Computed values

Formula & Space group & Case & Functional & Remark & Result & experiment \\
\hline
tetragonal tin monophosphide(1 0 0) & - & d_slab = 11.6 Å & optB86b-vdW & doubtful & D(E) averaged from about 0.2 eV below to about 0.2 eV above E_F 0.306 states/eV per atom & - \\
rock-salt ScN & Fm-3m & (001) surface, 6.8 Å film & PBE & - & E_vac − E_VBM 3.5 eV & - \\
trigonal AuCuSnBi(112̄0) & #156 & d_slab = 6.7 Å & r2SCAN & doubtful: it includes the strain energy of another functional's geometry & γ_surf 0.7 J/m2 & - \\
cubic aluminum(1 1 0) & #225 & d_slab = 7.1 Å & PBE+D3(BJ) & - & vacuum work function 3.9 eV & work function 4.28 eV (fcc, (110) face) \\
L12 Pd₃Au & - & - & PBEsol & doubtful & D(E) averaged from about 0.4 eV below to about 0.4 eV above E_F 1.155 states/eV per atom & - \\
CsRbMg2Br3I3 & P-6m2 & - & BLYP+D3 & - & hole effective mass (harmonic mean over directions) 1.010 m_e; shear modulus (VRH average) 9.74 GPa; aggregate Young's modulus Y (VRH) 25.13 GPa; second-order elastic constant C11 35.11 GPa; second-order elastic constant C12 12.67 GPa; second-order elastic constant C13 8.89 GPa & - \\
rhombohedral GaAlN₂(112̄0) & #160 & d_slab = 6.3 Å & r2SCAN & - & mean nearest-neighbour distance 1.838 Å; film thickness (nucleus to nucleus) 4.813 Å; minimum interatomic distance 1.786 Å & - \\
indium monotelluride & - & substitutional I impurity at the Te site in a sheet, 12.5% I doping & HSE03 & doubtful & total magnetization of the cell 0.497 μ_B; largest local magnetic moment (spin contribution) 0.029 μ_B & - \\
monoclinic Mo₄Se₅S₃ & #8 & neutral S vacancy (site 3 of 3), 24-atom simulation cell, with respect to the elemental phases & PBE+D3(BJ) & - & formation enthalpy 3.5 eV & - \\
monoclinic IrCoGeSi(1 0 0) & #4 & d_slab = 9.4 Å & revPBE & doubtful: it includes the strain energy of another functional's geometry & γ_surf 1.2 J/m2 & - \\
hexagonal LiHg₃ & #194 & substitutional Mg impurity at the Li site, 25% Mg doping, +1.2% biaxial strain in the (0001) plane & PBE+rVV10L & doubtful & D(E) averaged from about 0.4 eV below to about 0.4 eV above E_F 0.270 states/eV per atom & - \\
1T-HfSe2 & P-3m1 & sheet, 3 layers & PET-OMAD-S+D3(BJ) (machine-learned potential) & - & cleavage energy 0.8 J/m2 & - \\